{"formula": "In2O3", "sg": "C2/m", "case": "-3% uniaxial strain along [100]", "observed": "unstrained In2O3 (R-3c): volume 12.61 Å³/atom (diffraction)", "xc": "PET-OMAD-S (machine-learned potential)", "volume [Å³ per atom]": 12.2}
{"formula": "YNiSi", "sg": "P4/nmm", "xc": "PET-OMat-S (machine-learned potential)", "energy of formation [eV per atom]": -0.80}